[PET-OMAD-S+D3(BJ) (machine-learned potential)] monoclinic K2Al2SeS3 in No. 8: cell volume per atom = 20.1 A^3/atom
[PET-MAD-S 1.6 (machine-learned potential)] MgHfZr in P21/m, 2 + 2 superlattice: cell volume per atom = 23.1 A^3/atom
[r2SCAN] tetragonal CrNi4 in No. 87: cell volume per atom = 10.5 A^3/atom
[vdW-DF-cx] rocksalt YN: cell volume per atom = 14.4 A^3/atom [expt.: volume = 14.65 Å³/atom (diffraction)]
[r2SCAN] monoclinic Ba4AgAuO4F2 in No. 12: cell volume per atom = 22.5 A^3/atom
[PBEsol] orthorhombic Ca2PdIrIn in No. 59, 2/2 superlattice: cell volume per atom = 22.0 A^3/atom
[PBEsol] orthorhombic Ni2SnSb in No. 38: cell volume per atom = 16.1 A^3/atom
[HSE06] monoclinic PdCuTe2Se2 in No. 3, 4/4 superlattice: cell volume per atom = 23.2 A^3/atom
[WC] rocksalt AgBr: cell volume per atom = 22.8 A^3/atom [expt.: volume = 24.07 Å³/atom (diffraction)]
[vdW-DF2] orthorhombic SnGeSi2C2 in No. 25, 2/2 superlattice: cell volume per atom = 16.8 A^3/atom
[r2SCAN] trigonal Au6CuPdIn2 in No. 156, 2/2 superlattice: cell volume per atom = 19.6 A^3/atom
[PBEsol] orthorhombic ordered TaMo1.5W1.5 in No. 59, 2/2 superlattice: cell volume per atom = 15.9 A^3/atom
[r2SCAN] tetragonal InGa3P2As2 in No. 115: cell volume per atom = 22.8 A^3/atom
[MACE-MPA-0 (machine-learned potential)] trigonal Ga2Al2P3Sb in No. 156: cell volume per atom = 22.9 A^3/atom
[optPBE-vdW] Co2V2Se3S3 in Pm, 1 + 1 superlattice: cell volume per atom = 16.7 A^3/atom
[r2SCAN] trigonal SrCaAu2Bi2 in No. 156, 2/2 superlattice: cell volume per atom = 28.0 A^3/atom